Calculated properties

Al6PAs5 (R3) | DFT (r2SCAN) | mean atomic volume 22 Å^3/atom
PtSi (Pmmn) | hybrid DFT (HSE06) | mean atomic volume 15 Å^3/atom [lab value: PtSi (Pnma): volume 14.79 Å³/atom (diffraction)]
In5Zn (Pmma) | HSE12s | mean atomic volume 25 Å^3/atom
NbFeO$_{4}$ (No. 2) | PBE+U | mean atomic volume 13 Å^3/atom [lab value: NbFeO4 (P2/c): volume 10.82 Å³/atom (diffraction)]
SrLa2Al2Ge4 (P-1), P-1 order | PET-MAD-S 1.6 (machine-learned potential) | mean atomic volume 23 Å^3/atom
SnGeO4 (I41/amd) | DFT-PBEsol | mean atomic volume 12 Å^3/atom
Cu$_{5}$Ag$_{2}$ (No. 139), started as Immm | DFT (r2SCAN) | mean atomic volume 13 Å^3/atom
Cu$_{3}$V (No. 123) | hybrid DFT (HSE06) | mean atomic volume 12 Å^3/atom
Mn$_{7}$Ge (No. 225) | PET-OMat-S (machine-learned potential) | mean atomic volume 12 Å^3/atom
ordered CdAl$_{1.5}$Ga$_{0.5}$Te$_{4}$ (No. 5) | PET-MAD-S 1.6 (machine-learned potential) | mean atomic volume 33 Å^3/atom
AgCa$_{2}$LiCl$_{6}$ (No. 146), +1% biaxial strain in the (0001) plane | hybrid DFT (HSE06) | mean atomic volume 25 Å^3/atom
ordered AlP$_{0.5}$As$_{0.5}$ (No. 115) | GFN1-xTB (tight binding) | mean atomic volume 21 Å^3/atom
AlGa$_{6}$Mg (No. 123), at 10 GPa | r²SCAN+rVV10 | mean atomic volume 15 Å^3/atom
MoTi$_{3}$HfC$_{5}$ (No. 160) | OFR2 | mean atomic volume 11 Å^3/atom
ordered Hf$_{0.5}$Zr$_{0.5}$SnAs (No. 46) | DFT (r2SCAN) | mean atomic volume 22 Å^3/atom
MgCs$_{2}$H$_{4}$ (No. 139) | MACE-MPA-0 (machine-learned potential) | mean atomic volume 19 Å^3/atom [lab value: MgCs2H4 (Pnma): volume 23.59 Å³/atom (diffraction)]
WTiS$_{3}$Se (No. 156) | rVV10 | mean atomic volume 20 Å^3/atom
Sn$_{7}$Au$_{2}$Ca (No. 139), +2.25% uniaxial strain along [001] | DFT (r2SCAN) | mean atomic volume 26 Å^3/atom
Ga$_{2}$CaPo$_{4}$ (No. 97) | PET-MAD-S 1.6 (machine-learned potential) | mean atomic volume 34 Å^3/atom
AgTi$_{2}$ (No. 139) | WC | mean atomic volume 17 Å^3/atom
Ag$_{3}$Na$_{2}$FrSb$_{2}$ (No. 166) | DFT (r2SCAN) (remark: doubtful: it relaxed to a cell whose proportions differ from the given one's by over 8%) | mean atomic volume 32 Å^3/atom
Ga$_{6}$Sr$_{4}$O$_{12}$S (No. 217), +2.25% biaxial strain in the (001) plane | DFT-PBEsol | mean atomic volume 19 Å^3/atom
Cs2AgAuCl6 (I4/mmm), +1.6% uniaxial strain along [001] | DFT-PBEsol | mean atomic volume 29 Å^3/atom [lab value: unstrained Cs2AgAuCl6 (I4/mmm): volume 29.98 Å³/atom (diffraction)]
CoNi$_{3}$ (No. 194), +2.4% biaxial strain in the (0001) plane | DFT (r2SCAN) | mean atomic volume 11 Å^3/atom